Computed values

1. RbCaSbCl6 (P312): MS-B86bl heat of formation -1.62 eV/atom
2. AlSc2 (I4/mmm): r²SCAN heat of formation -0.34 eV/atom
3. InTa3 (P4/mmm), +2.4% equibiaxial strain in (100), other strain components zero: HISS+SOC minimum optical phonon frequency ω_min at the Γ point (imaginary modes negative) 107.0 1/cm
4. ordered InGaS2.5Se0.5 (C2), [100] axis strained uniaxially by -3%: MACE-MPA-0 (machine-learned potential) V/N 21.2 Å^3/atom
5. RuGa2Al6 (P-62m): r²SCAN-L V/N 15.9 Å^3/atom
6. Al2CaP2 (R-3m): r²SCAN V/N 21.4 Å^3/atom
7. NbTiPtSe6 (P3m1): LDA electronic density of states near the Fermi level (within about 0.2 eV) 0.398 states/eV per atom
8. NbTiSiC (P-3m1): PBEsol heat of formation -0.76 eV/atom
9. Li2H4O2BrI (Pmm2), [001] axis strained uniaxially by -0.5%: DD-RSH-CAM computed band gap Eg 6.52 eV
10. Ti2InB6 (R-3m): PBEsol bulk elastic modulus 223 GPa
11. ordered Hf0.5Ti0.5Se2 (P2/m), -2% biaxial strain parallel to (100): rVV10 V/N 23.5 Å^3/atom
12. Pt2Mo-type Ni2V: r²SCAN V/N 11.1 Å^3/atom; vs measured: volume = 11.57 Å³/atom (diffraction)